| Crystal | Symmetry | System | Theory | Remark | Computed band-gap energy [eV] | lab value |
|---|---|---|---|---|---|---|
| AgInPdRe | #216 | under an applied pressure of 4 GPa | DFT (PBEsol) | - | 0.00 | - |
| potassium metaantimonate | #62 | ε_biax = -2.4% in the (100) plane | HSE06@PBE | doubtful: a single step from semilocal orbitals may not be sound here | 0.72 | - |
| LiNaS2 | #156 | ε_biax = +0.5% in the (0001) plane | DFT (PBEsol) | - | 1.17 | - |
| AuNiSn8 | #21 | ε_biax = -2% in the (001) plane | DFT (PBE) | - | 0.00 | - |
| cubic perovskite strontium titanium trioxide | - | ε_biax = -3% in the (111) plane | hybrid DFT (HSE06) | - | 3.29 | unstrained SrTiO3 (Pm-3m): band gap = 3.2 eV (bulk) |
| MgCd2O3 | P3m1 | - | DFT (PBEsol) | - | 0.21 | - |
| CaMnSSe | #8 | uniaxial strain ∥ [100]: +1.6%, transverse dimensions constant | AM05 | - | 0.54 | - |
| BiFe2O6Sc | #12 | - | DFT (r2SCAN) | - | 0.00 | - |
| aluminum monophosphide | #166 | keeping the GaP lattice | PBE0@PBE | - | 1.79 | unstrained AlP (F-43m): band gap = 2.45 eV (300 K, indirect) |
| ZrTiSnTe6 | - | sheet | r2SCAN+rVV10 | - | 0.00 | - |
| STeV | #156 | keeping the HfSTe lattice | DFT (PBE) | - | 0.00 | - |
| BrNbSb | #187 | ε_biax = -1% in the (0001) plane | rev-vdW-DF2 | - | 0.00 | - |
| In4S2SeTe | - | sheet, uniaxial strain ε_yy = -2%, y in-plane and ⊥ shortest lattice vector | DFT (PBEsol) | - | 1.52 | - |
| C6Yb | #194 | - | PBE+D3(BJ) | 4f levels left out | 0.00 | band gap = 0 eV (a metal, no gap) |
| BiScSeTe2 | - | sheet, +4.8% uniaxial strain along a shortest lattice vector | DFT (PBEsol) | - | 0.72 | - |
| Cd4Se3S | P-43m | - | DFT (PBEsol) | - | 0.58 | - |
| trimanganese silicide | #139 | keeping the Mn3Ga lattice | DFT (PBEsol) | - | 0.00 | unstrained Mn3Si (Fm-3m): band gap = 0 eV (a metal, no gap) |
| gallium monosulfide | #160 | +3.6% uniaxial deformation along [0001] | PBE0@PBE | - | 3.18 | GaS (3-layer polytype, R3m): band gap = 2.53 eV (nanostructure, optical) |
| AsBrNaY | #160 | under an applied pressure of 4 GPa | DFT (PBE) | - | 1.90 | - |
| Ga5AlN6 | R3 | - | PBEsol+D3(BJ) | - | 2.33 | - |
| smithsonite (zinc(II) carbonate) | - | -1.2% uniaxial deformation along [0001] | AM05 | - | 3.79 | - |
| TaW2 | #69 | +2.4% uniaxial deformation along [001] | BLYP | - | 0.00 | - |
| Bi2O6PbTi | #25 | - | PBEsol+U | - | 1.38 | - |
| Sb2Se2Te | #166 | +2% biaxial (0001) strain at constant perpendicular cell length | PBE+D3(BJ) | - | 0.18 | - |
| PtS4Sn | - | sheet, biaxial in-plane strain ε = +1% | hybrid DFT (HSE06) | - | 2.22 | - |
| HfO8Ti3 | #8 | ε_biax = +1.2% in the (010) plane | GFN1-xTB (tight binding) | - | 1.95 | - |
| Hf2SSe5Zr | #156 | ε_biax = -1.6% in the (0001) plane | PBE+D3(BJ) | - | 0.00 | - |
| graphane (CH) | #164 | +4.5% [11-20]/[1-100] shear strain | GW (G0W0@PBE) | - | 5.51 | - |
| titanium(IV) oxide | #152 | - | GW (G0W0@PBE) | - | 5.64 | TiO2 (anatase, I41/amd): band gap = 3.28 eV (commercial powder, 9 m2/g) |
| Al2AsGaP2 | #156 | - | DFT (PBEsol) | - | 1.32 | - |
| O6ScY3 | #156 | keeping the La3ScO6 lattice | HSEsol | - | 4.86 | - |
| AlInSb2 | #115 | - | DFT (LDA) | - | 0.64 | - |